TbNi2B2C (I4/mmm): theory against experiment

### Lattice constant a
| source | value | notes |
|---|---|---|
| DFT-PBEsol | 3.489 Å | calculated |
| measured | 3.552 Å | single crystal, 295 K, single-crystal X-ray diffraction |
| measured | 3.553 Å | 300 K |
| measured | 3.545 Å | 90 K |
| measured | 3.554 Å | 295 K, neutron diffraction |

### Volume
| source | value | notes |
|---|---|---|
| MACE-MPA-0 (machine-learned potential) | 10.93 Å³/atom | calculated |
| DFT-PBEsol | 10.48 Å³/atom | calculated |
| DFT-r2SCAN | 10.77 Å³/atom | calculated |
| PET-OMat-S (machine-learned potential) | 10.91 Å³/atom | calculated |
| measured | 10.96 Å³/atom | diffraction |

### Lattice constant c
| source | value | notes |
|---|---|---|
| DFT-PBEsol | 10.31 Å | calculated |
| measured | 10.435 Å | single crystal, 295 K, single-crystal X-ray diffraction |
| measured | 10.435 Å | 298 K |
| measured | 10.463 Å | diffraction |
| measured | 10.449 Å | 300 K |